{"formula": "TaN", "sg": "P-62m", "xc": "DFT-PBEsol", "bulk resistivity at room temperature [μΩ·cm]": 10.7, "expt.": "resistivity 128 μΩ cm (ε)"}
{"formula": "fluorite-type NbH2", "sg": "Fm-3m", "case": "+2.4% uniaxial strain along [001]", "xc": "DFT-r2SCAN", "bulk resistivity at room temperature [μΩ·cm]": 14.1}
{"formula": "B2 RuAl", "sg": "Pm-3m", "case": "biaxially strained by -2% in the (001) plane", "xc": "DFT-PBEsol", "bulk resistivity at room temperature [μΩ·cm]": 6.4, "expt.": "unstrained RuAl (Pm-3m): resistivity 14.3 μΩ cm (polycrystal, 300 K, van der Pauw)"}
{"formula": "ordered Zr0.75Hf0.25", "sg": "Pm-3m", "xc": "DFT-r2SCAN", "bulk resistivity at room temperature [μΩ·cm]": 35.3}